HfCo2Cu (P4/mmm) / PET-OMat-S (machine-learned potential) / cell volume per atom: 13 Å³ per atom
BaNiSn3 (I4mm), (001)-plane biaxial strain: -1% / PET-OMAD-S (machine-learned potential) / cell volume per atom: 25 Å³ per atom
SnO2 (Ama2) / DFT-PBEsol / cell volume per atom: 22 Å³ per atom; vs lab value: SnO2 (P42/mnm): volume = 11.91 Å³/atom (diffraction)
Zn2Si2PAs3 (C2), (001)-plane biaxial strain: +1% / DFT (r2SCAN) / cell volume per atom: 21 Å³ per atom